Calculations on BiSb₃Te₆ (space group Pm) with MACE-MPA-0+D3(BJ) (machine-learned potential) yield a bulk elastic modulus of 38 GPa. As measured, BiSb3Te6 (alloy, R-3m) has a bulk modulus of 39 GPa (ultrasonic pulse-echo).

Calculations on ScInGaAl (space group Pmmm) with SevenNet-l3i5 (machine-learned potential) yield a bulk elastic modulus of 67 GPa.

With PET-MAD-S 1.6 (machine-learned potential), we obtain for Mg₄CdZnO₆ (space group P2/m) a bulk elastic modulus of 158 GPa.

Calculations on TiWNi2Zn2 (space group P-3m1) with HSE06 yield a bulk elastic modulus of 181 GPa.

Calculations on Te₄AsP₃I₄ (space group P3m1) with rVV10 yield a bulk elastic modulus of 30 GPa.

With PBEsol, we obtain for Na2InBiI6 (space group R3) a bulk elastic modulus of 14 GPa.

Calculations on Ca₂PbCl₆ (space group C2/m) with rVV10 yield a bulk elastic modulus of 29 GPa.

With PET-OMAD-S (machine-learned potential), we obtain for Al₆As₅N (space group P31m) a bulk elastic modulus of 79 GPa.

With PET-OMat-S (machine-learned potential), we obtain for MgYInCu (space group F4̄3m) a bulk elastic modulus of 62 GPa.

Calculations on NbAg₃Au (space group Cm) with PBEsol yield a bulk elastic modulus of 153 GPa.

With LDA, we obtain for Ca₃InO (space group Pm3̄m) a bulk elastic modulus of 58 GPa.

With PBEsol, we obtain for SrCaS₂ (space group R3̄m) a bulk elastic modulus of 57 GPa.